| compound | symmetry | case | method | result | expt. |
|---|---|---|---|---|---|
| Si2C3 | Imma | at 6 GPa | PBEsol | lattice constant a 2.562 angstrom; b 2.909 angstrom; c-axis length 24.26 angstrom; volumetric mass density 3.388 g/cm3; average nearest-neighbor distance ⟨d$_{NN}$⟩ 1.674 angstrom; minimum first-shell coordination distance d$_{min}$ of C 1.524 angstrom | - |
| Al$_{3}$NiPt | P3m1 | under 8 GPa pressure | r²SCAN | lattice constant a 4.043 angstrom; c-axis length 4.977 angstrom; volumetric mass density 7.889 g/cm3; average nearest-neighbor distance ⟨d$_{NN}$⟩ 2.429 angstrom; minimum first-shell coordination distance d$_{min}$ of Pt 2.460 angstrom; distance from Pt to its farthest first-shell neighbor 2.800 angstrom | - |
| MnNi$_{5}$Pt$_{6}$ | P4/mmm | - | PBE | lattice constant a 2.738 angstrom; c-axis length 21.83 angstrom; volumetric mass density 15.41 g/cm3; average nearest-neighbor distance ⟨d$_{NN}$⟩ 2.650 angstrom; minimum first-shell coordination distance d$_{min}$ of Mn 2.712 angstrom; distance from Mn to its farthest first-shell neighbor 2.738 angstrom | - |
| Al$_{2}$As$_{3}$Ga | I$\bar{4}$m2 | (110)-plane biaxial strain: +1% | LDA | lattice constant a 3.988 angstrom; c-axis length 17.05 angstrom; volumetric mass density 4.269 g/cm3; average nearest-neighbor distance ⟨d$_{NN}$⟩ 2.447 angstrom; minimum first-shell coordination distance d$_{min}$ of Al 2.445 angstrom; distance from Al to its farthest first-shell neighbor 2.449 angstrom | - |
| NbSe$_{8}$TaW$_{2}$ | Pmm2 | - | rev-vdW-DF2 | lattice constant a 3.373 angstrom; b 12.95 angstrom; c-axis length 5.849 angstrom; volumetric mass density 8.274 g/cm3; average nearest-neighbor distance ⟨d$_{NN}$⟩ 2.572 angstrom; minimum first-shell coordination distance d$_{min}$ of Ta 2.578 angstrom | - |
| Cd$_{2}$FeO$_{6}$P | Cmc2$_{1}$ | - | PBE+U | lattice constant a 8.936 angstrom; b 11.24 angstrom; c-axis length 5.168 angstrom | - |
| C14 Mn$_{2}$Ta | - | - | PBEsol | lattice constant a 4.745 angstrom; c-axis length 7.791 angstrom; volumetric mass density 12.72 g/cm3; average nearest-neighbor distance ⟨d$_{NN}$⟩ 2.475 angstrom | a = 4.806, c = 7.952 Å (diffraction) |
| AlGa$_{3}$O$_{8}$Zn$_{2}$ | R$\bar{3}$m | (0001)-plane biaxial strain: -1.5% | PBEsol | lattice constant a 5.789 angstrom; c-axis length 14.42 angstrom; volumetric mass density 5.888 g/cm3; average nearest-neighbor distance ⟨d$_{NN}$⟩ 1.941 angstrom; minimum first-shell coordination distance d$_{min}$ of Zn 1.949 angstrom; distance from Zn to its farthest first-shell neighbor 1.958 angstrom | - |